Calculated properties

| Formula | Symmetry | System | Method | Result | measured |
|---|---|---|---|---|---|
| Zr2Mg2S5 | P-3m1 | - | r2SCAN | ρ 3.68 g cm⁻³; ΔE vs. competing phases 130 meV per atom; E_coh 4.94 eV atom⁻¹; total density of states (TDOS) at EF 0.51 per eV per atom | - |
| ScIBr | P-1 | - | r2SCAN+rVV10 | atomic volume 30.3 Å^3/atom | - |
| K2TaNbO6 | Pm | - | r2SCAN | calculated bandgap 2.61 eV | KTa0.5Nb0.5O3 (alloy): band gap = 3.6 eV |
| TiS2C2N2Cl2 | P2/c | - | r2SCAN+D4 | ΔHf -0.59 eV atom⁻¹ | - |
| NbAgO3 | R-3 | - | r2SCAN | ρ 6.12 g cm⁻³; E_coh 5.65 eV atom⁻¹ | NbAgO3 (perovskite type): density = 6.782 g/cm³ (X-ray cell volume) |
| NH4GaF4 | I-4c2 | - | r2SCAN+D4 | atomic volume 8.6 Å^3/atom | - |
| Li2ScH4 | R-3m | - | r2SCAN | ρ 1.61 g cm⁻³; ΔE vs. competing phases 81 meV per atom; total density of states (TDOS) at EF 0.17 per eV per atom | - |
| chalcopyrite GaCuS2 | - | temperature: 300 | Boltzmann equation in r2SCAN | mean phonon thermal conductivity at 300 K calculated with the r2SCAN functional 11.1 W/mK | thermal conductivity = 9.3 W/(m K) (295 K) |
| BaCO3 | R-3c | - | HSE06 | calculated smallest direct band-gap energy Eg,dir 6.08 eV | - |
| NbSCl | Pmmn | - | vdW-DF3-opt2 | net spin moment 0.00 μB per atom | - |
| MoTiB4 | Immm | - | PBEsol | net spin moment 0.00 μB per atom | - |
| ThLa3 | P4/mmm | - | r2SCAN | ΔE vs. competing phases 20 meV per atom; total density of states (TDOS) at EF 1.42 per eV per atom | - |